Calculated properties

Crystal & Symmetry & Case & Theory & Remark & Ionisation energy [eV] & experimental value \\
\hline
LiAsSe2 & Cc & (010) surface, 13.5 Å film & r²SCAN+D3(BJ) & - & 5.36 & - \\
(10-10)-oriented w-boron nitride surface & - & thickness t = 8.9 Å & PBE & - & 6.34 & - \\
ordered Ga0.5Al0.5Te & - & ultrathin sheet & optB86b-vdW & doubtful & 5.29 & - \\
(0 1 0)-oriented GeSi2N4 surface & P21/m, No. 11 & thickness t = 6.0 Å & LDA & - & 6.33 & - \\
AlAs & - & (10-10) film, about 14 Å thick, with P for the outermost As & PBEsol+D3 & - & 5.50 & - \\
(0 0 1)-oriented ordered Ge0.5Si0.5O2 surface & P-421m, No. 113 & thickness t = 16.7 Å & HSE06@PBE & - & 7.74 & - \\
diamond (carbon) & - & (1 1 1) face, 18.6-Å-thick slab passivated with hydrogen & MS2 & - & 3.69 & - \\
(0 1 0)-oriented Sc2TiSiO7 surface & Cm, No. 8 & thickness t = 13.0 Å & PW91 & - & 6.08 & - \\
ordered MoSe0.5S1.5 & Cm, No. 8 & ultrathin sheet, 1L & PBE0@PBE & doubtful & 6.06 & - \\
monoclinic HfO2 & P21/c & (001) surface, 7.9 Å film & HSE06@PBE & - & 8.43 & - \\
barium telluride & - & (110) thin film, t ≈ 10 Å, outermost Ba atoms replaced with Sr & LDA & - & 4.54 & - \\
(11-20)-oriented CaZn2P2 surface & P-3m1, No. 164 & thickness t = 6.0 Å & HSE06 & - & 4.63 & CaZn2P2 (P-3m1): ionisation energy = 5 eV (powder, photoelectron yield spectroscopy) \\